Simulation summary

Sn2S3Se [No. 2]
functional: HSE06+D3(BJ)
mean atomic volume: 23 Å^3/atom

MgAg2SnS4 [No. 111], biaxial ε∥ = -1%, (001) plane
functional: PET-OMat-S (machine-learned potential)
mean atomic volume: 24 Å^3/atom

chalcopyrite ZnGeP2 [I-42d], -1% biaxial strain in the (110) plane
functional: LDA
mean atomic volume: 19 Å^3/atom
observed: unstrained ZnGeP2 (I-42d): volume = 20.05 Å³/atom (diffraction)

SiO2 (silicon(IV) oxide) [No. 20], at a pressure of 2 GPa
functional: non-SCC DFTB (tight binding)
mean atomic volume: 13 Å^3/atom
observed: SiO2 (C2221) at ambient pressure: volume = 15.08 Å³/atom (diffraction)

Ag4O3 [No. 141]
functional: GGA-PBEsol
mean atomic volume: 16 Å^3/atom

VW [No. 164], (3,3) superlattice
functional: GGA-PBEsol
mean atomic volume: 14 Å^3/atom

SrNbNO2 [No. 108]
functional: r2SCAN+rVV10
mean atomic volume: 13 Å^3/atom

Cu2As [No. 129]
functional: MACE-MPA-0 (machine-learned potential)
mean atomic volume: 14 Å^3/atom
observed: volume = 14.21 Å³/atom (diffraction)

In2AlPSb2 [No. 1]
functional: LDA
mean atomic volume: 29 Å^3/atom

CsNaPH [No. 156], at a pressure of 2 GPa
functional: r²SCAN
mean atomic volume: 25 Å^3/atom

PtPd2 [P-3m1]
functional: r²SCAN
mean atomic volume: 15 Å^3/atom

alpha-silver gallate [No. 166]
functional: LDA
mean atomic volume: 12 Å^3/atom
observed: AgGaO2 (Pna21): volume = 13.59 Å³/atom (293 K, diffraction)

Ti2TaSn [No. 123]
functional: optB86b-vdW
mean atomic volume: 18 Å^3/atom

YLuO2H2 [No. 115]
functional: r²SCAN
mean atomic volume: 12 Å^3/atom

Pd2CuSn4 [No. 166], at a pressure of 2 GPa
functional: HISS
mean atomic volume: 20 Å^3/atom

Mg2In [No. 71]
functional: HSE
mean atomic volume: 23 Å^3/atom

Zn3Al2S5Se [R3]
functional: MACE-MPA-0 (machine-learned potential)
mean atomic volume: 22 Å^3/atom

ScFeO3 [No. 38]
functional: HSE
remark: not the ground state
mean atomic volume: 13 Å^3/atom

Cu2Pt [Fd-3m]
functional: LDA
mean atomic volume: 12 Å^3/atom

NbVAl6 [No. 123]
functional: r2SCAN+SOC
mean atomic volume: 15 Å^3/atom

BaYSe2F [No. 123]
functional: LDA
mean atomic volume: 26 Å^3/atom

Mo4SiGe [I422]
functional: HSE
mean atomic volume: 15 Å^3/atom

Zn2TiPbO6 [R3]
functional: SevenNet-l3i5+D3(BJ) (machine-learned potential)
mean atomic volume: 11 Å^3/atom

ZrMoSi [No. 69]
functional: r²SCAN
mean atomic volume: 16 Å^3/atom